{"formula": "cubic SnTe", "case": "+1% biaxial strain in the (111) plane", "xc": "PET-OMat-S (machine-learned potential)", "atomic volume [Å3/atom]": 33, "measured": "unstrained SnTe (Fm-3m): volume = 31.11 Å³/atom (diffraction)"}
{"formula": "Ac4AsPH4Br2", "sg": "C2/m, #12", "xc": "DFT (PBEsol)", "remark": "doubtful", "static dielectric constant ε0": 16}
{"formula": "Ge4S2SeTe", "sg": "Cm, #8", "xc": "LDA (VWN)", "remark": "doubtful: the gap is so narrow that the bands may be inverted", "hole effective mass (harmonic mean over directions) [m_0]": 0.406}
{"formula": "SnPbIn2KRb", "sg": "Imm2, #44", "xc": "DFT (PBEsol)", "atomic volume [Å3/atom]": 34}
{"formula": "GaCoMg", "sg": "I4mm, #107", "xc": "PBEsol+SOC", "net magnetization [μB/atom]": 0.1}
{"formula": "Pt2TiS3Se3", "sg": "P3m1, #156", "case": "-3% biaxial strain in the (0001) plane", "xc": "rVV10", "lowest Γ-point phonon frequency excluding acoustic modes (imaginary reported as negative) [cm-1]": 18.14}
{"formula": "ScGe2TaO8", "sg": "I-4m2, #119", "xc": "r2SCAN meta-GGA", "remark": "without LO-TO splitting", "highest phonon wavenumber at q = 0 (without LO–TO splitting) [cm-1]": 938}
{"formula": "K2TeO3", "sg": "Cc, #9", "xc": "r2SCAN meta-GGA", "K0 [GPa]": 26}